Compound; Symmetry; System; Theory; Remark; Result; experiment
triclinic Sc₈In₂₃MoS₄₇Cl; P1, no. 1; -; r2SCAN; the magnetic order is undecided; magnetization M 0.03 μ_B/atom; -
tetragonal BaAg₂GeS₄; I-42m, no. 121; -; r²SCANh; -; magnetization M 0.00 μ_B/atom; -
cubic Au₃TaTe₄ (100); P-43m, no. 215; -; r²SCAN+rVV10; -; ionization potential 4.53 eV; -
orthorhombic CaPa₃N₄; Cmmm, no. 65; NSP calculation; r2SCAN; -; formation energy -1.66 eV per atom; -
tetragonal CsNbN₂; I-42d, no. 122; -; HSE06; -; "calculated minimum vertical gap between the valence and conduction bands 2.70 eV; calculated band-gap energy (incl. SOC) 2.62 eV"; -
TiMo3N3; Pm-3m; -; r2SCAN; the magnetic order is undecided; magnetization M 0.00 μ_B/atom; -
tetragonal WRu₂Ir (111); P4/mmm, no. 123; -; r2SCAN; -; electron work function 5.03 eV; -
rhombohedral BiSb₃Te₆; R3m, no. 160; -; r²SCAN+rVV10; -; bulk modulus B_0 31 GPa; BiSb3Te6 (alloy, R-3m): bulk modulus 39 GPa (ultrasonic pulse-echo)
Ti6ON2; P-31m; -; r2SCAN; -; formation energy -1.62 eV per atom; -
LiTaN2; R-3m; -; r2SCAN; -; magnetization M 0.00 μ_B/atom; -
orthorhombic Sm₂HfN₃; Immm, no. 71; -; r2SCAN; -; volume 15.6 Å3/atom; -
triclinic Ag₈InAl₆MoF₃₂; P-1, no. 2; -; r²SCANh; -; "ρ_calc 5.16 g/cm³; formation energy with respect to competing phases 46 meV/atom"; -
orthorhombic K₄SiSe₂S₂; P2₁2₁2, no. 18; -; r²SCAN+rVV10; -; formation energy -1.26 eV per atom; -
CuCrO2; P63/mmc; -; r²SCAN+U; -; bulk modulus B_0 170 GPa; CuCrO2 (3-layer polytype, R-3m): bulk modulus 156 GPa (powder, synchrotron XRD in diamond anvil cell)
monoclinic ordered In₀.₅GaAl₀.₅O₃; C2/m, no. 12; -; r2SCAN; -; formation energy -2.30 eV per atom; -
tetragonal Ti₂TaC₃; P4/nmm, no. 129; -; r2SCAN; -; volume 10.5 Å3/atom; -
GaAs; -; -; HSE06; -; "calculated minimum vertical gap between the valence and conduction bands 1.28 eV; calculated band-gap energy (incl. SOC) 1.17 eV; ρ_calc 5.24 g/cm³; formation energy with respect to competing phases -451 meV/atom"; band gap 1.42 eV (sphalerite, 298 K), band gap 1.43 eV (sphalerite, at Γ), density 5.317 g/cm³ (zincblende, 300 K)
Ra5Hg4As2; P-3m1; -; r²SCAN+D4; -; "exfoliation energy per unit area 17.7 meV/Å^2; exfoliation energy E_exf (dispersion term omitted) 14.3 meV/Å^2"; -
cubic Sc₃NiZn₂N; Fd-3m, no. 227; -; r2SCAN; -; volume 14.8 Å3/atom; -
tetragonal BaPb₄Bi₅Cu₅O₁₀Se₅; P4/n, no. 85; -; r²SCAN+rVV10; -; volume 18.3 Å3/atom; -
tetragonal ordered In₀.₄₃₇₅Ga₀.₀₆₂₅Al₀.₅As; P-4, no. 81; -; HSE06; -; calculated band-gap energy (incl. SOC) 1.52 eV; -
Mo₂Co₃Si Laves phase (11-22); -; -; RPBE; -; ΔE_ads of undissociated N₂ at the RPBE level -0.66 eV; -
FeB-type LaSi; Pnma, no. 62; -; r2SCAN; -; formation energy -0.80 eV per atom; formation enthalpy -130 kJ/mol, or -0.65 eV/atom (298 K)
cubic Er₃Sb₅O₁₂; I-43m, no. 217; -; r2SCAN; -; "ρ_calc 7.06 g/cm³; formation energy with respect to competing phases -43 meV/atom"; -